First-principles data

Crystal	Space group	Case	Method	Remark	Result	expt.
Ca2ScCu4Ge3	P-4m2, No. 115	-	SCAN+rVV10	-	E_form -0.46 eV per atom	-
WInOBr4	C2/m, No. 12	(100) plane strained biaxially by -4.5%	rev-vdW-DF2	-	electronic density of states near the Fermi level (within about 0.2 eV) 0.791 states/eV per atom; mean in-plane stress σ∥ (positive = tensile) -8.493 GPa	-
Rh5Pt3	I-4m2, No. 119	-	MACE-MPA-0 (machine-learned potential)	-	softest optical mode frequency at q = 0 (negative if unstable) 100.1 1/cm	-
La2STeH2	P-3m1	-	DFT-HSE06	-	calculated Eg 2.52 eV	-
tungsten(IV) selenide (WSe2)	Pa-3, No. 205	external pressure of 8 GPa	PET-OMAD-S (machine-learned potential)	doubtful: it includes the strain energy of another functional's geometry	enthalpy difference with respect to the P-6m2 structure 534.2 meV atom⁻¹	-
ScZr2Ag3Al3	Amm2	-	DFT-HSE06	-	volume per atom 18.8 Å^3/atom	-
BaMgAgGa	R3m	-	DFT-r2SCAN	-	volume per atom 28.4 Å^3/atom	-
BaIn2O4	R-3m, No. 166	-	rev-vdW-DF2	-	volume per atom 17.4 Å^3/atom	BaIn2O4 (P21/c): volume 14.68 Å³/atom (diffraction)
Nb2ZrGeO8	I-42m, No. 121	-	DFT-PBEsol	-	E_form -2.56 eV per atom	-
C4HN5	P21/c	+1.6% biaxial strain in the (010) plane	rVV10	-	strain energy 0.748 meV atom⁻¹; mean in-plane stress σ∥ (positive = tensile) 0.588 GPa	-
BaSrSnO4	Cmcm	-	DFT-PBEsol	-	effective mass of electrons 0.36 m0	-
V2CoGa	Immm, No. 71	-	DFT-r2SCAN	-	cell parameter a 3.002 Å; unit-cell parameter b 3.928 Å; c 8.369 Å; mass density 7.758 g/cm3; ⟨dNN⟩ 2.475 Å; distance from gallium to the closest atom in its first coordination shell 2.472 Å	-
ZnSc2Se4	R3m, No. 160	cell parameters taken from ZnIn2Se4	vdW-DF3-opt2	-	calculated Eg 0.23 eV	unstrained ZnSc2Se4 (Fd-3m): band gap 1.35 eV (powder, diffuse reflectance)
lacunar spinel Nb4GaS8	-	external pressure of 4 GPa	DFT-HSE06	-	calculated Eg 0.00 eV	Nb4GaS8 (cubic lacunar spinel, F-43m) at ambient pressure: band gap 0.13 eV (single crystal, 300 K, infrared reflectivity)
Ta7Ir	Im-3m, No. 229	-	PET-OMat-S (machine-learned potential)	-	softest optical mode frequency at q = 0 (negative if unstable) 80.02 1/cm	-
PuRh2Si2	I4/mmm, No. 139	(100) plane strained biaxially by +3%	DFT-HSE06	not the ground state	net magnetization 1.08 μB per atom	-
NbAg2	Immm, No. 71	-	revTPSS	doubtful	Fermi velocity averaged over the Fermi surface 3.336 10⁵ m/s	-
Ru2CuAl6	C2/c	-	DFT-PBEsol	-	E_form -0.25 eV per atom	-
L12 TiPt3	-	-3% strain along [110], no Poisson relaxation	DFT-PBEsol	doubtful	electronic density of states near the Fermi level (within about 0.2 eV) 0.450 states/eV per atom; Fermi velocity averaged over the Fermi surface 2.537 10⁵ m/s	-
orthorhombic plumbous oxide	-	(100) plane strained biaxially by +1.2%	revTPSS	doubtful	hole eff. mass (directional harmonic avg.) 2.113 m0	-
InMoIr2	P4/mmm, No. 123	-	DFT-PBEsol	-	elastic stiffness coefficient c13 173.8 GPa; elastic stiffness coefficient c33 361.1 GPa; elastic stiffness coefficient c44 102.0 GPa; ν_VRH 0.301; vL (polycrystal) 5.012 km s⁻¹; transverse acoustic velocity vT in polycrystalline form 2.675 km s⁻¹	-
Sr2PdAl	R3m, No. 160	-	DFT-PBEsol	-	E_form -0.46 eV per atom	-
RuCoSi	P4/nmm, No. 129	(001) plane strained biaxially by -1.5%	DFT-PBEsol	-	electronic density of states near the Fermi level (within about 0.2 eV) 1.272 states/eV per atom; spin polarization near EF -7.09 %; max. atomic spin moment ms 0.278 μB; strain energy 7.384 meV atom⁻¹; mean in-plane stress σ∥ (positive = tensile) -6.431 GPa	-
In2B5P3As4	R3m	at 3 GPa	DFT-r2SCAN	-	electronic density of states near the Fermi level (within about 0.4 eV) 0.189 states/eV per atom	-
Sr4ZnCdSn4O2S12	P-4, No. 81	-	r²SCAN+rVV10	-	effective mass of electrons 0.27 m0	-
A-gadolinium sesquioxide	-	(11-20) in-plane biaxial strain of +1.6%, no out-of-plane cell relaxation	DFT-r2SCAN	-	net magnetization 2.80 μB per atom	-
NiAg4	Immm	-	SevenNet-l3i5 (machine-learned potential)	-	bulk elastic modulus 114 GPa	-
Ag2Mo2O7	P-1	-	SevenNet-0 (machine-learned potential)	-	Hill-averaged shear modulus GH 10.16 GPa; polycrystalline Young's modulus (Hill) 27.96 GPa; ν_VRH 0.377; vL (polycrystal) 3.107 km s⁻¹; transverse acoustic velocity vT in polycrystalline form 1.383 km s⁻¹; θD from elastic constants 189.3 K	-
Mn2Cu3	I4/mmm, No. 139	-	DFT-r2SCAN	not the ground state	E_form -0.03 eV per atom	-
NbRu5CoAl5	I-4m2, No. 119	external pressure of 9 GPa	PET-MAD-S 1.6 (machine-learned potential)	-	volume per atom 12.9 Å^3/atom	-
GaCoF6	R-3, No. 148	+1.5% strain applied along the [0001] axis	DFT-r2SCAN	-	net magnetization 0.50 μB per atom	-
NaHSe	C2/m	-	N12	-	n_avg (long-wavelength limit, mean over directions) 1.750	-